Computed values

## face-centered cubic Au, +1.5% [111] uniaxial strain, lateral dimensions fixed
GGA-PBEsol results
bulk resistivity at room temperature: 3 μΩ-cm
lab value: unstrained Au (fcc, Fm-3m): resistivity 2.4 μΩ cm (293 K)

## WMoPt2 (space group Pmm2)
GGA-PBEsol results
bulk resistivity at room temperature: 20 μΩ-cm

## TiZr3Hf2N6 (space group P-62m)
GGA-PBEsol results
bulk resistivity at room temperature: 18 μΩ-cm

## Pt3Sc2Ca (space group P4/mmm)
GGA-PBEsol results
bulk resistivity at room temperature: 9 μΩ-cm

## SnAu2Sb (space group R-3m)
GGA-PBEsol results
bulk resistivity at room temperature: 12 μΩ-cm

## ScGe (space group Cmcm)
r²SCAN results
bulk resistivity at room temperature: 22 μΩ-cm

## Ti2Si (space group Immm), at the lattice parameters of Ti2Ga
r²SCAN results
bulk resistivity at room temperature: 34 μΩ-cm

## ZnPt2Rh (space group P4/mmm)
r²SCAN results
bulk resistivity at room temperature: 10 μΩ-cm

## VTa3C2Si2 (space group Pm)
r²SCAN results
bulk resistivity at room temperature: 35 μΩ-cm

## Mo6RuAlC4 (space group P-6m2)
GGA-PBEsol results
remark: doubtful
bulk resistivity at room temperature: 82 μΩ-cm

## Hf2CCd (space group R3m)
r²SCAN results
bulk resistivity at room temperature: 29 μΩ-cm

## TiNbMo2 (space group Pm)
r²SCAN results
bulk resistivity at room temperature: 18 μΩ-cm

## Al2CuPt (space group I4/mmm)
GGA-PBEsol results
bulk resistivity at room temperature: 10 μΩ-cm

## TiW2NbSi4 (space group Pmm2)
GGA-PBEsol results
bulk resistivity at room temperature: 25 μΩ-cm

## NiIrV6 (space group Pm-3)
GGA-PBEsol results
bulk resistivity at room temperature: 65 μΩ-cm

## Al4NbTi3 (space group C2/m)
GGA-PBEsol results
bulk resistivity at room temperature: 25 μΩ-cm

## NbSiAs (space group P4/nmm), -3% isotropic strain within the (110) plane
GGA-PBEsol results
bulk resistivity at room temperature: 30 μΩ-cm
lab value: unstrained NbSiAs (P4/nmm): resistivity 410 μΩ cm (300 K)

## Sn3RuLa (space group I4mm)
r²SCAN results
bulk resistivity at room temperature: 28 μΩ-cm

## GaLiHf2 (space group Fm-3m), at the lattice parameters of Hf2CuGa
GGA-PBEsol results
bulk resistivity at room temperature: 25 μΩ-cm

## Zr2BTe (space group R-3m)
r²SCAN results
bulk resistivity at room temperature: 32 μΩ-cm

## AlCu2Nb3 (space group P4/mmm)
GGA-PBEsol results
bulk resistivity at room temperature: 18 μΩ-cm

## ZrTa2N3 (space group Ima2)
r²SCAN results
bulk resistivity at room temperature: 38 μΩ-cm

## SrTaN2 (space group R-3m), on the lattice of CaTaN2
GGA-PBEsol results
bulk resistivity at room temperature: 22 μΩ-cm

## MoTaAsP (space group Imm2)
r²SCAN results
bulk resistivity at room temperature: 21 μΩ-cm

## BaIr2P2 (space group I4/mmm), on the lattice of BaIr2As2
GGA-PBEsol results
bulk resistivity at room temperature: 43 μΩ-cm

## PdCu3 (space group I4/mmm)
r²SCAN results
bulk resistivity at room temperature: 2 μΩ-cm

## Pd5SnGe (space group P4/mmm)
GGA-PBEsol results
bulk resistivity at room temperature: 12 μΩ-cm

## In2ZnTi (space group P4/mmm)
r²SCAN results
bulk resistivity at room temperature: 10 μΩ-cm

## RhBa2 (space group P-3m1)
GGA-PBEsol results
bulk resistivity at room temperature: 36 μΩ-cm

## Lu3GeS2 (space group P-3m1)
r²SCAN results
bulk resistivity at room temperature: 32 μΩ-cm

## AgAu (space group P-3m1)
r²SCAN results
bulk resistivity at room temperature: 3 μΩ-cm

## Ni3In (space group I4/mmm)
GGA-PBEsol results
bulk resistivity at room temperature: 9 μΩ-cm
lab value: Ni3In (P63/mmc): resistivity 142 μΩ cm (film, 20 nm, in the basal plane, 300 K)